[MACE-MPA-0 (machine-learned potential)] Mg3Cd2Zn3O8 in No. 156: frequency of the lowest Γ-point optical mode (negative values denote imaginary frequencies) = 30.94 cm-1
[DFT-PBEsol] rock-salt TiN in Fm-3m, +1.5% uniaxial strain along [111]: volume per atom = 9.4 A^3/atom [experiment: unstrained TiN (Fm-3m): volume 9.49 Å³/atom (diffraction)]
[CHGNet 0.3.0 (machine-learned potential)] TiVO4, atomically thin sheet, -1.5% in-plane uniaxial strain perpendicular to the shortest lattice vector: total energy per atom referenced to zero strain = 0.521 meV per atom, 2D uniaxial stress σ (positive in tension) = -0.651 N/m
[EAM (force field)] ordered W0.25Mo0.75 in No. 10, +3% strain applied along the [100] axis: volume per atom = 15.9 A^3/atom